{"compound": "Zn₃AuSc₃Si₂", "space_group": "#189", "method": "LDA (VWN)", "theoretical band gap [eV]": 0.00}
{"compound": "Mo2ZrN", "space_group": "Cmmm", "system": "on the lattice of Hf2ZrN", "method": "rMS-RPBEl", "density of states within about 0.2 eV of the Fermi level [states/eV per atom]": 0.995, "mean Fermi velocity [10⁵ m/s]": 2.797}
{"compound": "NbAg₃S₂TeSe", "space_group": "#8", "system": "-2% (001) biaxial strain", "method": "SevenNet-0 (machine-learned potential)", "volume [Å³/atom]": 29.2}
{"compound": "CdPb₂S₃", "space_group": "#71", "method": "mBEEF", "remark": "doubtful: it includes the strain energy of another functional's geometry", "formation energy [eV/atom]": -0.55}
{"compound": "YAu4In", "space_group": "Cmmm", "method": "r2SCAN meta-GGA", "lattice constant a [Å]": 5.120, "lattice constant b [Å]": 9.098, "lattice constant c [Å]": 5.092, "density [g/cm³]": 13.88, "mean distance to the nearest neighbour [Å]": 2.949}
{"compound": "Al₂CTe", "space_group": "#115", "method": "MACE-MPA-0 (machine-learned potential)", "remark": "doubtful: it relaxed to a cell whose proportions differ from the given one's by over 8%", "shear modulus (Hill average) [GPa]": 21.86, "Young's modulus (Hill average) [GPa]": 60.49, "elastic constant C11 [GPa]": 124.3, "elastic constant C12 [GPa]": 59.10, "elastic constant C13 [GPa]": 70.46, "elastic constant C33 [GPa]": 131.3}
{"compound": "Mg₄SrS₂O₃", "space_group": "#8", "method": "MACE-MPA-0 (machine-learned potential)", "shear modulus (Hill average) [GPa]": 19.70, "Young's modulus (Hill average) [GPa]": 53.55, "highest zone-centre vibration of the computed cell [cm⁻¹]": 508.3, "Poisson's ratio (Hill average)": 0.359, "longitudinal speed of sound in a polycrystal [km/s]": 5.385, "transverse speed of sound in a polycrystal [km/s]": 2.522}
{"compound": "AlLiSe₂", "space_group": "#122", "method": "HSE06 hybrid DFT", "theoretical smallest direct gap [eV]": 3.967, "measured": "AlLiSe2 (Pna21): band gap = 3.6 eV (powder, optical band gap)"}
{"compound": "CuO", "space_group": "#131", "system": "in the AgO lattice", "method": "MACE-MPA-0 (machine-learned potential)", "lowest optical phonon at the zone centre (negative if imaginary) [cm⁻¹]": 108.6}
{"compound": "Al₃Ga₄As₃Sb₄", "space_group": "#160", "system": "in the Ga₄Al₃P₃Sb₄ lattice", "method": "DFT (PBEsol)", "theoretical band gap [eV]": 0.00}
{"compound": "TeO₂", "space_group": "#43", "system": "+1.5% shear, axes [100] and [010]", "method": "HSE06 hybrid DFT", "theoretical smallest direct gap [eV]": 5.249, "energy relative to the unstrained cell [meV/atom]": 1.265, "shear stress [GPa]": 1.630, "measured": "unstrained TeO2 (alpha-TeO2 (paratellurite), P41212): smallest direct gap = 3.79 eV (powder, diffuse reflectance spectroscopy)"}
{"compound": "InNaTe₂", "space_group": "#164", "method": "BEEF-vdW", "hole mass (harmonic mean over directions) [m_e]": 0.429, "shear modulus (Hill average) [GPa]": 12.08, "Young's modulus (Hill average) [GPa]": 31.74, "elastic constant C11 [GPa]": 53.19, "elastic constant C12 [GPa]": 24.41}
{"compound": "CaRb₂Cl₂I₂", "space_group": "#139", "system": "at a pressure of 6 GPa", "method": "r2SCAN meta-GGA", "static dielectric constant": 5.4}
{"compound": "PtMgSi", "space_group": "#129", "method": "AM05", "formation energy [eV/atom]": -0.52}
{"compound": "CoLaAs", "space_group": "#109", "method": "r2SCAN meta-GGA", "density of states within about 0.2 eV of the Fermi level [states/eV per atom]": 0.192, "spin polarisation near the Fermi level [%]": -5.74, "largest spin moment on one atom [μB]": 1.501}
{"compound": "Au₂Cs₃Br", "space_group": "#71", "system": "at a pressure of 3 GPa", "method": "r2SCANh", "theoretical smallest direct gap [eV]": 2.632}
{"compound": "Pd₂Ta", "space_group": "#71", "system": "-2.25% (100) biaxial strain", "method": "DFT-LDA", "lowest optical phonon at the zone centre (negative if imaginary) [cm⁻¹]": 128.6}
{"compound": "ZrAg₃KSe₄", "space_group": "#215", "method": "GAM", "lowest optical phonon at the zone centre (negative if imaginary) [cm⁻¹]": 33.13, "mean electronic relative permittivity": 4.760, "long-wavelength refractive index (mean over directions)": 2.182, "birefringence (extraordinary less ordinary index)": 0.000}
{"compound": "AlGa₂PAs₂", "space_group": "#119", "system": "+1.6% (001) biaxial strain", "method": "DFT (PBEsol)", "energy relative to the unstrained cell [meV/atom]": 3.870, "mean in-plane stress, positive in tension [GPa]": 1.813}
{"compound": "ZnRuZrHf", "space_group": "#139", "method": "PET-MAD-S 1.6 (machine-learned potential)", "remark": "without LO-TO splitting", "highest zone-center phonon [cm-1]": 207}
{"compound": "Ta2NbMo3", "space_group": "P4/mmm", "method": "DFT (PBEsol)", "resistivity at 300 K [μΩ cm]": 4.5}
{"compound": "MgPt3Ag2", "space_group": "P-3m1", "method": "MS0", "volume [Å³/atom]": 15.5}
{"compound": "KIrSe2", "space_group": "R3m", "method": "DFT (PBEsol)", "elastic Debye temperature [K]": 249.3}
{"compound": "CrIrTe", "space_group": "Cmcm", "method": "HSE06+D3(BJ)", "density of states within about 0.2 eV of the Fermi level [states/eV per atom]": 0.224}